Al2 Co3 Fe1 in P3̄m1, trigonal by LDA -> theoretical band gap 0.0 eV
Al1 Ga2 In3 N6 in Cm, monoclinic, substitutional carbon impurity at the nitrogen site (C_N) (site 6 of 6), x_C = 16.7% by PBE -> theoretical widest gap near the Fermi level 0.488 eV, theoretical gap between filled and empty levels 0.000 eV
MgTe in F-43m by PBEsol -> theoretical band gap 2.4 eV; vs experimental value: band gap 3.67 eV (2 K)
Fe2CoNiB2 in Fmm2 by LDA -> density of states within about 0.2 eV of the Fermi level 1.134 states/eV per atom, spin polarisation near the Fermi level -39.37 %, largest spin moment on one atom 1.038 μB
corundum V₂O₃ in R3̄c, rhombohedral, (0001)-oriented surface, 9.5 Å thick film by optB88-vdW -> net moment 0.6 μB/atom
2H-WSe₂, substitutional bromine impurity at the selenium site (Br_Se), +1% equibiaxial strain parallel to (0001), Br doping level 6.25% by PBE+D3(BJ) -> lattice constant a 3.310 Å, lattice constant c 12.74 Å, mean distance from the doped site to its 3 nearest neighbours 2.636 Å, change in volume per atom 0.079 %
orthorhombic perovskite SrHfO₃ in Pnma, orthorhombic by HSE06@PBE -> theoretical widest gap near the Fermi level 6.076 eV, theoretical gap between filled and empty levels 6.076 eV; vs experimental value: SrHfO3 (Pnma): band gap 6.1 eV (film, spectroscopic ellipsometry)
NaHFCl in R3m, (11-20) surface, 4.1 Å film by r²SCAN -> ionization energy 7.8 eV
WMo in Cmme, (010) surface, 8.9 Å film by PBEsol -> theoretical band gap 0.0 eV
Mo3 N4 V1 in P3̄m1, trigonal, substitutional fluorine impurity at the nitrogen site (F_N) (next to 6 Mo), -1% equibiaxial strain parallel to (0001), F doping level 6.25% by LDA -> density of states within about 0.4 eV of the Fermi level 0.452 states/eV per atom
ordered HfSe₀.₅Te₁.₅ in P3m1, trigonal, substitutional chlorine impurity at the selenium site (Cl_Se), site fraction 1/4 by TPSS -> density of states within about 0.4 eV of the Fermi level 0.472 states/eV per atom
Cd2 Hf1 O6 Si1 in Cm, monoclinic by revPBE -> hole mass (harmonic mean over directions) 2.157 m_e
ThFe2CSi in Cmcm, (100) surface, 5.8 Å film by PBEsol -> density of states within about 0.2 eV of the Fermi level 1.044 states/eV per atom, spin polarisation near the Fermi level -29.92 %, largest spin moment on one atom 0.832 μB
C1 N3 Zr4 in Pm3̄m, cubic, neutral nitrogen monovacancy (V_N), 32-site supercell, all Δμ = 0 relative to the elemental phases by PBEsol -> defect formation energy 3.6 eV
Ag3 Cu4 Pt1 in R3m, rhombohedral, (112̄0)-oriented surface, 4.1 Å thick film by PBEsol (remark: doubtful) -> density of states within about 0.2 eV of the Fermi level 0.434 states/eV per atom
Ir1 Pt1 in R3̄m, rhombohedral, (101̄0)-oriented surface, 6.3 Å thick film by LDA -> density of states within about 0.2 eV of the Fermi level 1.391 states/eV per atom